First-principles data

| Formula | Space group | Case | Theory | Remark | Result | lab value |
|---|---|---|---|---|---|---|
| SrHI | P4/nmm | - | HISS | - | calculated electronic band gap 4.72 eV | - |
| MgCd3Se2Te2 | P3m1 | neutral Te self-interstitial, supercell of 48 atoms | DFT-HSE06 | - | calculated largest energy gap near the Fermi level 1.279 eV; calculated HOMO-LUMO gap 1.279 eV | - |
| RhSb2 | P21/c | - | DFT-PBEsol | - | atomic volume 21.6 Å³ per atom | volume = 21.58 Å³/atom (diffraction) |
| kagome-staircase Ni3V2O8 | - | substitutional Ir impurity at the vanadium site, 1 in every 4 substituted | DFT-r2SCAN | - | total spin moment per cell 12 μB; highest spin magnetic moment among all atomic sites 1.633 μB | - |
| Ga2PSb | P1 | substitutional Al impurity at the Ga site (site 4 of 6), 1 in every 12 substituted | DD-RSH-CAM | - | calculated largest energy gap near the Fermi level 0.768 eV; calculated HOMO-LUMO gap 0.768 eV | - |
| V2MnRu3 | P4/mmm | - | DFT-r2SCAN | not the ground state | cell length a 3.005 angstrom; c lattice constant 9.026 angstrom; mass per unit volume 9.372 g/cc; mean nearest-neighbour distance 2.560 angstrom; min. internuclear distance 2.514 angstrom | - |
| MgSc4Al5 (101) surface | P4/mmm | d_slab = 9.3 Å | SOGGA | doubtful: it includes the strain energy of another functional's geometry | surface energy per unit area 1.60 J/m^2 | - |
| Mo3Ag | Cmmm | (010) surface, 6.5 Å film | DFT-PBEsol | - | surface energy per unit area 2.40 J/m^2 | - |
| Cu3IrIn8 | Pm-3m | - | DFT-PBEsol | doubtful | S-wave velocity of the polycrystalline material 2.003 km s⁻¹; Debye temperature ΘD from the average sound velocity 243.1 K | - |
| Y5Ge3 | P63/mcm | substitutional As impurity at the Ge site, 1 in every 12 substituted | HSE12s | - | N(E) within ~0.4 eV of EF 0.470 states/eV per atom | - |
| TaNbMoP3 | P3m1 | - | optB86b-vdW | - | N(E) within ~0.4 eV of EF 0.364 states/eV per atom | - |
| La6Ni4N6SbP3 | Amm2 | - | PET-OMat-S (machine-learned potential) | - | atomic volume 16.4 Å³ per atom | - |
| W2SeTe3 | - | neutral Te-on-Se antisite in a sheet, relative to the pure elements, supercell of 36 atoms | DFT-PBEsol | - | energy of formation 0.67 eV | - |
| Y6Al2C | - | (111) film, about 11 Å thick (on the ordered crystal's own axes) | DFT-HSE06 | doubtful: this k-mesh is coarse for a metal | work function 3.56 eV | - |
| Sc4Ir2Au | R-3m | substitutional Cd impurity at the Au site, 1 in every 4 substituted | MS-B86bl | doubtful: it includes the strain energy of another functional's geometry | energy of substitution 1.33 eV | - |
| Ta3Mo2Rh (010) surface | Cmmm | d_slab = 20.1 Å | DFT-PBEsol | - | surface energy per unit area 3.40 J/m^2 | - |
| AuIn3 (100) surface | Pmmn | d_slab = 10.4 Å | DFT-PBEsol | - | work function 4.03 eV | - |
| rhombohedral LaAlO3 | R-3c | Zn substituting for Al, 1 in 14 | DFT-r2SCAN | - | energy of substitution 6.70 eV | - |
| La6Al7 | R-3m | Gd substituting for La (16-fold site), 1 in 12 | DFT-r2SCAN | - | energy of substitution 0.17 eV | - |
| 2H-CdI2 | P-3m1 | - | r2SCAN+rVV10 | - | calculated lowest direct bandgap 3.083 eV | CdI2 (P63mc): smallest direct gap = 3.8 eV (at an unstated temperature, by optical reflectivity, on a single crystal) |
| Cd4ZnSe2Te3 (010) surface | Imm2 | d_slab = 8.8 Å | optB88-vdW | doubtful: it includes the strain energy of another functional's geometry | surface energy per unit area 0.39 J/m^2 | - |
| Mo3Co3Al2 | R32 | (10-10) surface, 8.0 Å film | DFT-r2SCAN | - | mean nearest-neighbour distance 2.398 angstrom; film thickness (nucleus to nucleus) 6.505 angstrom; min. internuclear distance 2.297 angstrom | - |
| RbHS (010) surface | P21/m | d_slab = 10.1 Å | HSE12s | - | E_vac − E_CBM 1.46 eV | - |
| SrYAu2Al2 | Pmn21 | - | DFT-r2SCAN | - | calculated electronic band gap 0.00 eV | - |